HfZrO4 (hafnium zirconium oxide) (space group No. 115) ((001) plane strained biaxially by -1%) was studied in MACE-MPA-0 (machine-learned potential), where its atomic volume equals 11.4 A^3/atom. Within DFT (PBE), PbHfO2S (space group P4/mmm) is found to have an electron effective mass m* of 0.17 m_e. Within DFT-LDA, GaAl3O6 (gallium aluminum oxide) (space group No. 146) is found to have a calculated smallest direct gap of 5.037 eV. Experiment gives GaAl3O6 (alloy, R-3c) a band gap of 7.88 eV (film, XPS energy-loss onset). Within DFT-LDA, CrMoN2 (chromium molybdenum nitride) (space group No. 164) (25% unlike-species pairs, P-3m1 ordering) (remark: doubtful: the cells may differ in a second way, such as a distortion that only some of them made, so their differences needn't come from the stated change) is found to have a density of states N(E) averaged over approximately EF ± 0.4 eV of 0.650 states/eV per atom and an energy difference ΔE with respect to the Cc ordered configuration of -16.50 meV per atom. Cd3 Se1 Te2 (space group No. 44) ((010) plane strained biaxially by -1.5%) was studied in WC, where its electron effective mass m* equals 0.05 m_e. BaPbTi2O6 (space group P4/mmm) was studied in PBEsol+U, where its calculated smallest direct gap equals 2.454 eV. Within PBE+D3(BJ), CaCdBr4 (calcium cadmium bromide) (space group No. 10) (under uniaxial strain of +3% in the [001] direction) is found to have a lowest zone-centre optic mode frequency (negative when imaginary) of 47.20 cm⁻¹ and an average ε∞ of 3.672. Within DFT (PBEsol), MnTe (manganese telluride) (space group No. 194) (under +1.12% shear between [0001] and [11-20]) is found to have a total magnetic moment per atom of 0.00 Bohr magnetons per atom.